formula; space group; case; theory; remark; ionization energy [eV]; measured
Zn5S2Se2Te; Imm2, orthorhombic; (100) facet, 8.0 Å film; DFT-PBE; -; 5.13; -
rhombohedral antimony; R-3m, rhombohedral; (11-20) facet, 6.6 Å film; DFT (LDA); -; 4.77; -
K4PtNiH4; P4/mmm; (110) surface, 11.4 Å film; DFT-PBE; -; 2.26; -
ordered Cd0.5Hg0.5Te; P3m1, trigonal; (11-20) facet, 6.9 Å film; DFT-PBEsol; -; 5.32; -
wurtzite gallium arsenide; -; (10-10) facet, 13.9 Å film; DFT-PBE; -; 4.81; GaAs (F-43m): ionisation energy = 5.4 eV
ilmenite-type lithium tantalate; -; (0001) facet, 9.7 Å film; DFT-PBE; -; 6.75; -
galena (lead sulfide); Fm-3m, cubic; (001) facet, 5.9 Å film; LAK; -; 4.64; PbS (Fm-3m): ionisation energy = 5 eV (photoemission threshold)
cubic gallium antimonide; -; (110) facet, 17.1 Å film; DFT (r2SCAN); -; 4.67; ionisation energy = 4.91 eV ((110) face)
monoclinic Li2ZrO3; C2/c; (010) surface, 13.6 Å film; DFT (r2SCAN); -; 5.61; -
ordered Mg0.5Cd0.5S; R-3m, rhombohedral; (11-20) facet, 11.4 Å film; HSE06@PBE; -; 5.80; -
ordered In0.5Ga0.5N; P3m1, trigonal; (11-20) facet, 10.0 Å film; DFT (LDA); -; 5.65; -
ordered Hf0.5Zr0.5O2; I41/a, tetragonal; (110) facet, 3.6 Å film; vdW-DF-C09; -; 6.14; -
strontium hydride; Fm-3m, cubic; (110) facet, 10.4 Å film; PBE+D4; -; 3.15; -
tetragonal hafnium oxide; -; (100) facet, 5.4 Å film; DFT-PBE; -; 4.81; -
double perovskite Cs2AgInF6; -; (110) facet, 9.6 Å film; DFT-PBEsol; -; 6.07; -
potassium yttrium tetrafluoride; R-3m, rhombohedral; (11-20) facet, 4.0 Å film; DFT-PBEsol; -; 7.86; -
SnSi2Ge3; I-4m2; (100) surface, 6.1 Å film, hydrogen-capped; DFT-PBEsol; -; 4.46; -
9R-zinc sulfide; R3m, rhombohedral; (11-20) facet, 7.5 Å film; DFT (LDA); -; 6.30; ZnS (phase not stated): ionisation energy = 7.5 eV
Sc2F3Br3; R3, rhombohedral; two-dimensional crystal, 2 layers; PBE0+D3(BJ); doubtful; 6.38; -
2H-WS2; P63/mmc; sheet, 2 layers; DFT (LDA); -; 5.58; WS2 (R3m): ionisation energy = 5.74 eV (film, 1 layer)
SnGeS2Se2; Pm; sheet, 4 layers; r2SCAN+rVV10; doubtful; 5.58; -
Al2GaNP2; P3m1, trigonal; (11-20) facet, 3.6 Å film; PBE+D4; -; 5.64; -
hexagonal sodium bismuthide; P63/mmc, hexagonal; (0001) facet, 4.8 Å film; DFT (LDA); -; 2.95; -
ordered Ge0.75Si0.25; P3m1, trigonal; (11-20) facet, 4.0 Å film, hydrogen-capped; DFT-PBE; -; 5.46; -
Sn2GeSe6; R-3; sheet, 3 layers; PBE+D3(BJ); -; 5.79; -
bulk Janus 3R-MoSSe; -; two-dimensional crystal, 2 layers; DFT (LDA); doubtful; 4.67; -
anatase titanium dioxide; -; (110) facet, 5.4 Å film; DFT-PBE; -; 7.25; TiO2 (anatase, I41/amd): ionisation energy = 7.3 eV (valence band maximum relative to vacuum)
beta-hafnium nitride bromide; R-3m, rhombohedral; two-dimensional crystal, 2 layers; r2SCAN+rVV10; -; 6.47; -
Ga2TeSe; R3m; sheet, 1 layer; hybrid DFT (HSE06); doubtful; 5.51; -
CsCrS2 (cesium chromium sulfide); R-3m, rhombohedral; (11-20) facet, 7.3 Å film; DFT (r2SCAN); -; 3.09; -
ordered CdSe0.5Te0.5; P3m1, trigonal; (11-20) facet, 4.4 Å film; HSEsol; -; 6.25; -
ZrSnSSe3; Cm; sheet, 2 layers; DFT (LDA); doubtful; 6.14; -